| formula | space group | case | functional | result | measured |
|---|---|---|---|---|---|
| Cu₂S | Pn3̄m | - | r2SCAN meta-GGA | calculated minimum direct band gap 1.66 eV | Cu2S (monoclinic low chalcocite, P21/c): smallest direct gap = 1.47 eV (nanostructure, film, UV-visible reflectance) |
| NaAlSn₅ | P1 | - | DFT (PBE) | atomic volume 33.0 Å³/atom | - |
| LuMn₄Si₂ | Cmmm | - | r2SCAN meta-GGA | maximum atomic magnetic moment μ_max 3.36 μ_B; saturation magnetic polarisation Js 0.00 T; spin polarization ratio at the Fermi energy (absolute value) 0.0 % | - |
| high-temperature tetragonal La₂CuO₄ | - | - | r²SCAN+rVV10 | density ρ 7.21 g cm⁻³; energy relative to competing phases 19 meV/atom; cohesive energy of the solid 6.32 eV/atom | La2CuO4 (Cmce): density = 7.03 g/cm³ (single crystal, annealed in N2) |
| BeNiI | P4/nmm | - | r²SCAN+rVV10 | atomic volume 21.1 Å³/atom | - |
| GdCoF₆ | R3̄ | - | r2SCAN meta-GGA | net magnetic moment μ 0.88 μ_B/atom | - |
| B2 ScPt | Pm-3m | - | DFT (PBE) | shear elastic modulus 41.2 GPa; E 112 GPa | - |
| CrO | Cmcm | - | r²SCAN+U | calculated Eg 1.71 eV | - |
| Cr₂SnO₆ | P4₂/mnm | - | DFT (PBE) | density ρ 5.55 g cm⁻³; energy relative to competing phases 71 meV/atom; cohesive energy of the solid 5.09 eV/atom; electronic density of states at the Fermi level N(EF) 0.15 per eV per atom | - |
| RbNiO2 | C2/m | - | r²SCAN+rVV10 | density ρ 3.89 g cm⁻³; energy relative to competing phases 27 meV/atom; cohesive energy of the solid 4.20 eV/atom | - |
| LiCuAu₂ | P4/mmm | - | the RPA on formation and cohesion (on PBEsol's orbitals) | RPA atomization energy per atom 3.08 eV/atom; random-phase-approximation (RPA) formation energy -0.30 eV/atom | - |
| Be(BF4)F | P63mc | - | r2SCAN meta-GGA | heat of formation -3.19 eV/atom | - |
| VSi₂O₆ | C2/m | - | r²SCAN+rVV10 | atomic volume 12.1 Å³/atom | - |
| Ni₆Fe₃Si₃O₁₆ | Cm | - | r2SCAN meta-GGA | atomic volume 9.7 Å³/atom | - |
| HoNiSb₂ | P4/nmm | compare: mixture | LDA against the same mixture | LDA energy relative to the mixture of competing phases 8 meV/atom | - |
| Li₂Be(NH₂)₄ | I4̄2m | - | HSE06 hybrid DFT | calculated Eg 4.71 eV | - |
| Sr₂Cd₃I₁₀ | R3̄m | - | HSE06+D3 | calculated minimum direct band gap 3.49 eV; density ρ 5.30 g cm⁻³; energy relative to competing phases 36 meV/atom | - |
| LiAuI2 | P-42m | - | r²SCAN+D4 | heat of formation -0.70 eV/atom | - |
| Co₈N | P4/mmm | - | r2SCAN meta-GGA | heat of formation 0.07 eV/atom | - |
| NiAs-type BaO | P6₃/mmc | - | r2SCAN meta-GGA | heat of formation -2.75 eV/atom | BaO (cubic, Fm-3m): formation enthalpy = -548.1 kJ/mol (298 K) |
| Tl2HgI4 | P21/c | - | r²SCAN+rVV10 | atomic volume 41.3 Å³/atom | - |
| MnFe₂B | Pnma | - | DFT (PBE) | net magnetic moment μ 0.97 μ_B/atom | - |
| LaCuIn | P6̄2m | - | r2SCAN meta-GGA | net magnetic moment μ 0.00 μ_B/atom | - |
| NbIBr₃ | P1̄ | - | r2SCAN meta-GGA | atomic volume 33.2 Å³/atom | - |
| Tl4VCl6 | Im-3m | - | r²SCAN+U+rVV10 | density ρ 5.06 g cm⁻³; energy relative to competing phases 81 meV/atom | - |
| BaMg2Sb2 | P-3m1 | - | DFT (PBE) | atomic volume 32.9 Å³/atom | volume = 31.92 Å³/atom (diffraction) |
| BaSrTi₂N₄ | P4mm | - | r2SCAN meta-GGA | net magnetic moment μ 0.00 μ_B/atom | - |
| LaMgGa | P6̄2m | - | r2SCAN meta-GGA | shear elastic modulus 37 GPa; E 90 GPa | - |
| HfB | Pbam | - | DFT (PBE) | bulk modulus 181 GPa | - |
| CuTe₂Cl | P2₁/c | - | DFT (PBE) | calculated Eg 0.70 eV | optical gap = 1.2 eV (single crystal, 298 K, spectral reflectance) |
| LiIO₄ | I4₁/a | - | r2SCAN meta-GGA | net magnetic moment μ 0.00 μ_B/atom | - |
| PbHgF₃ | Cmce | - | r2SCAN meta-GGA | atomic volume 16.9 Å³/atom | - |